ordered Sn<sub>0.5</sub>Ge<sub>0.5</sub>Se<sub>2</sub> (No. 82), (001)-plane biaxial strain: +0.75% by PBE => relative change in the (001) interplanar spacing -0.770 %
rock-salt RbH (Fm-3m) by GW (G0W0@PBE) => computed E<sub>gap</sub> 5.3 eV; vs experiment: band gap = 4.91 eV (powder, optical transmission)
Pd-In-Bi compound Pd<sub>2</sub>InBi (No. 31), in the unit cell of Pd<sub>2</sub>InSb by r²SCAN => D(E) averaged from about 0.2 eV below to about 0.2 eV above E<sub>F</sub> 0.283 states/eV per atom
niobium molybdenum nitride NbMo<sub>3</sub>N<sub>4</sub> (No. 10) by PBEsol => D(E) averaged from about 0.2 eV below to about 0.2 eV above E<sub>F</sub> 0.483 states/eV per atom
indium aluminum selenide InAlSe<sub>3</sub> (No. 155) by MACE-MPA-0 (machine-learned potential) => G<sub>H</sub> 18.62 GPa, Young's modulus (Voigt–Reuss–Hill average) 50.74 GPa, elastic constant C<sub>11</sub> 93.43 GPa, elastic constant C<sub>12</sub> 58.32 GPa, elastic constant C<sub>13</sub> 38.41 GPa, elastic constant C<sub>33</sub> 97.11 GPa
AlBNP (No. 187), sheared by +1.5% between the [1-100] and [11-20] axes by PBE+D3(BJ) (remark: doubtful) => orientationally averaged electronic relative permittivity ε<sub>r</sub>,∞ 11.30
GeIn<sub>2</sub>Te<sub>4</sub>, 2D sheet, strained -0.75% along both in-plane axes by r²SCAN => mean nearest-neighbour (NN) spacing 2.904 Å, separation of the outermost nuclei along the surface normal 10.44 Å, shortest In–X distance (X in the first shell) 2.859 Å, longest In–neighbour distance in the first coordination sphere 3.177 Å
HgZnSSe (No. 160) by PET-OMAD-S (machine-learned potential) (remark: without LO-TO splitting) => maximum zone-center phonon frequency (no LO-TO splitting) 316 cm^-1
Cu-Al compound CuAl<sub>3</sub> (No. 221) by PBEsol (remark: doubtful) => average v<sub>F</sub> 12.81 10⁵ m/s
rock salt TiN by LAK => D(E) averaged from about 0.2 eV below to about 0.2 eV above E<sub>F</sub> 0.419 states/eV per atom, average v<sub>F</sub> 7.191 10⁵ m/s, G<sub>H</sub> 187.4 GPa, Young's modulus (Voigt–Reuss–Hill average) 458.5 GPa, elastic constant C<sub>11</sub> 580.9 GPa, elastic constant C<sub>12</sub> 123.9 GPa; vs experiment: shear modulus = 210 GPa (polycrystal, 298 K), Young's modulus = 350 GPa, C11 = 625 GPa (cubic), C12 = 165 GPa (cubic)
yttrium vanadium manganese germanide Y<sub>3</sub>V<sub>8</sub>MnGe<sub>10</sub> (No. 8) by PBE => highest spin magnetic moment among all atomic sites 2.590 μB
Ta-Ti-Ru compound TaTiRu<sub>2</sub> (No. 123), (100)-plane biaxial strain: -1.5% by PBE => D(E) averaged from about 0.2 eV below to about 0.2 eV above E<sub>F</sub> 0.756 states/eV per atom